Computed values

LaY3O6 in C2 by DFT-r2SCAN => wavenumber ν̃ of the most intense IR line 339 cm^-1, absolute infrared intensity of the most intense band 1051 km/mol, total integrated IR intensity 8635 km/mol, ωLO,max 603 cm^-1
Zn2MnTeO6 in C2/c by r²SCAN+U => F_vib(50 K) 66 meV/atom, F_vib(100 K) 65 meV/atom, F_vib(200 K) 55 meV/atom, F_vib(298 K) 39 meV/atom, F_vib(600 K) -49 meV/atom, F_vib(1000 K) -220 meV/atom
sodium zinc orthosilicate in Pc by DFT-r2SCAN => phonon cut-off frequency ν_max 988 cm^-1, highest longitudinal-optic mode frequency at the Brillouin zone centre 988 cm^-1, average phonon frequency 386 cm^-1, Debye characteristic temperature from the first moment of the phonon spectrum 741 K, maximum phonon gap 258 cm^-1, zero-point energy 71.8 meV/atom
double perovskite Sr2InTaO6, temperature: 300 K by DFT-r2SCAN => median mean free path of heat carriers 26 nm, median speed of heat-carrying phonons 2.8 km s⁻¹, median phonon scattering time for heat-carrying modes 8.3 ps
Cd2P3Cl in C2/c, electrons in the conduction band by r²SCAN + SOC => thermopower at 600 K for a doping level of 1e+18 cm⁻³ -523 μV/K, thermopower at 600 K for a doping level of 1e+19 cm⁻³ -327 μV/K, thermopower at 600 K for a doping level of 1e+20 cm⁻³ -150 μV/K, thermopower at 600 K for a doping level of 1e+21 cm⁻³ -36 μV/K
CdI2-type magnesium iodide in P-3m1 by r²SCAN+rVV10 => volume per atom 34.3 Å³/atom [experiment: volume = 34.18 Å³/atom (150 K, diffraction)]
Mg2AlCr3S8 in R-3m by r²SCAN and HSE06 => ε(0) 9.7
Ba2ZnS3 in Pnma by r²SCAN and r²SCAN+rVV10 => ωLO,max 320 cm^-1
CoVO4 in Cmcm by r²SCAN+U => Co-projected mean phonon frequency 329 cm^-1, V-projected mean phonon frequency 412 cm^-1, O-projected mean phonon frequency 493 cm^-1
Sr3ZnPtO6 in R-3c by DFT-r2SCAN => ε(0) 13.1
Hg2CdS3 in Cmc21, mobile holes (h⁺) by r²SCAN + SOC (remark: The undoped crystal's own electrons and holes change the coefficient by 10 μV/K or more up to 10¹⁸ per cm³ at 600 K and up to 10¹⁹ at 900 K, and the second set's often at heavier doping and lower temperature too. Those values, of which some even have their sign reversed, hang on the gap, and on giving electrons and holes the same relaxation time. r2SCAN usually makes a gap too narrow. HSE06 gives these bands a gap of 1.02 eV) => highest power factor normalised by the relaxation time at room temperature 8.9 ×10¹⁰ W/(m K² s), highest power factor normalised by the relaxation time at 600 K 28 ×10¹⁰ W/(m K² s), highest power factor normalised by the relaxation time at 900 K 48 ×10¹⁰ W/(m K² s)
delafossite CuScO2 in R-3m by DFT-r2SCAN => fixed-lattice dE_VBM/dT at room temperature 0.05 meV/K, zero-point shift ΔE_VBM without lattice expansion 118 meV, fixed-lattice ΔE_VBM(300 K) 122 meV
Na4Ga3Si3O12Cl in P-43n by DFT-r2SCAN => phonon cut-off frequency ν_max 1051 cm^-1, average phonon frequency 412 cm^-1, Debye characteristic temperature from the first moment of the phonon spectrum 790 K, maximum phonon gap 253 cm^-1, zero-point energy 76.6 meV/atom, specific heat at constant volume at 298 K 0.670 kJ/(kg K)
CaSbF5 in P21/c by DFT-r2SCAN => phonon cut-off frequency ν_max 555 cm^-1, highest longitudinal-optic mode frequency at the Brillouin zone centre 555 cm^-1, average phonon frequency 241 cm^-1, Debye characteristic temperature from the first moment of the phonon spectrum 463 K, maximum phonon gap 6 cm^-1, zero-point energy 44.9 meV/atom
tetragonal SrSnO3 in I4/mcm, holes by r²SCAN + SOC => thermopower at 600 K for a doping level of 1e+18 cm⁻³ 806 μV/K, thermopower at 600 K for a doping level of 1e+19 cm⁻³ 608 μV/K, thermopower at 600 K for a doping level of 1e+20 cm⁻³ 409 μV/K, thermopower at 600 K for a doping level of 1e+21 cm⁻³ 212 μV/K
Hf2PSe2 in R-3m by DFT-r2SCAN => superconducting Tc (mu* = 0.10) 1.2 K, superconducting Tc (mu* = 0.16) 0.31 K
potassium hexaiodotechnetate(IV) in P21/c by r²SCAN+rVV10 => mean force-constant self-term for K 20 N/m, mean force-constant self-term for Tc 154 N/m, mean force-constant self-term for I 56 N/m
AgCuHgSnS4 in I-4 by DFT-r2SCAN => root-mean-square displacement of silver along the c axis at 298 K 0.196 Å, root mean square atomic displacement (Ag, ⊥ c, 298 K) 0.167 Å, root-mean-square displacement of copper along the c axis at 298 K 0.141 Å, root mean square atomic displacement (Cu, ⊥ c, 298 K) 0.145 Å, root-mean-square displacement of mercury along the c axis at 298 K 0.169 Å, root mean square atomic displacement (Hg, ⊥ c, 298 K) 0.157 Å
Ca2InSbO6 in P21/c by DFT-r2SCAN => phonon cut-off frequency ν_max 726 cm^-1, highest longitudinal-optic mode frequency at the Brillouin zone centre 726 cm^-1, average phonon frequency 337 cm^-1, Debye characteristic temperature from the first moment of the phonon spectrum 647 K, maximum phonon gap 34 cm^-1, zero-point energy 62.7 meV/atom
TiP2O6F2 in P-3m1 by r²SCAN+rVV10 => Δa/a (%) per 1% ΔV/V 0.02, percentage change in lattice constant c for a volume change of 1% 0.96
BaAg2GeSe4 in I222, holes by HSE06 + SOC => thermopower at 600 K for a doping level of 1e+18 cm⁻³ 457 μV/K, thermopower at 600 K for a doping level of 1e+19 cm⁻³ 263 μV/K, thermopower at 600 K for a doping level of 1e+20 cm⁻³ 101 μV/K
KMnBi in P4/nmm, temperature: 300 K by r²SCAN+rVV10 => phonon thermal conductivity in the a direction inside one 100 nm grain 2.1 W/m-K, intragrain lattice thermal conductivity along b for a grain size of 100 nm 2.1 W/m-K, lattice contribution to the thermal conductivity along c within one grain of size 100 nm 0.69 W/m-K
CoMn3O8 in P63mc by r²SCAN+U => mean force-constant self-term for Co 462 N/m, mean force-constant self-term for Mn 456 N/m, mean force-constant self-term for O 254 N/m
CdZn4Se4S in Imm2, holes by HSE06 + SOC => highest power factor normalised by the relaxation time at room temperature 7.1 ×10¹⁰ W/(m K² s), highest power factor normalised by the relaxation time at 600 K 22 ×10¹⁰ W/(m K² s), highest power factor normalised by the relaxation time at 900 K 46 ×10¹⁰ W/(m K² s)
KGdP4O12 in C2/c, temperature: 300 K by DFT-r2SCAN => a-axis lattice thermal conductivity 1.4 W/m-K, lattice thermal conductivity along [010] 1.1 W/m-K, c-axis lattice thermal conductivity 1.1 W/m-K
α-sodium disilicate by DFT-r2SCAN => Na-projected mean phonon frequency 203 cm^-1, Si-projected mean phonon frequency 599 cm^-1, O-projected mean phonon frequency 503 cm^-1
CsDyS2 in P63/mmc, temperature: 300 K by r²SCAN+rVV10 => third-order force as a percentage of the second-order force for classical thermal displacements 19, four-phonon percentage of the total scattering rate of heat-carrying phonons 10, percentage contribution of tunneling to thermal conductivity 2
Sr4SnS5 in I4 by DFT-r2SCAN => n (E ⊥ c) 2.300, refractive index nc (E ∥ c) 2.382
LaCuSe2 in P21/c, electrons in the conduction band by HSE06 + SOC => thermopower at 900 K for a doping level of 1e+18 cm⁻³ -580 μV/K, thermopower at 900 K for a doping level of 1e+19 cm⁻³ -384 μV/K, thermopower at 900 K for a doping level of 1e+20 cm⁻³ -209 μV/K, thermopower at 900 K for a doping level of 1e+21 cm⁻³ -101 μV/K
rhodium tribromide in C2/m by r²SCAN + SOC (remark: The undoped crystal's own electrons and holes change the coefficient by 10 μV/K or more up to 10¹⁸ per cm³ at 900 K, and the second set's often at heavier doping and lower temperature too. Those values hang on the gap, and on giving electrons and holes the same relaxation time. r2SCAN usually makes a gap too narrow. HSE06 gives these bands a gap of 2.49 eV) => 900 K conductivity-to-relaxation-time ratio (undoped) 0.0019 ×10¹⁸ per Ω m s
ZnIn2Te4 in I-4, at 600 K by r²SCAN+rVV10 => third-order force as a percentage of the second-order force for classical thermal displacements 28, four-phonon percentage of the total scattering rate of heat-carrying phonons 17, percentage contribution of tunneling to thermal conductivity 5
Ga2GeO5 in Pnnm, electrons by r²SCAN + SOC => thermopower at 900 K for a doping level of 1e+18 cm⁻³ -490 μV/K, thermopower at 900 K for a doping level of 1e+19 cm⁻³ -294 μV/K, thermopower at 900 K for a doping level of 1e+20 cm⁻³ -122 μV/K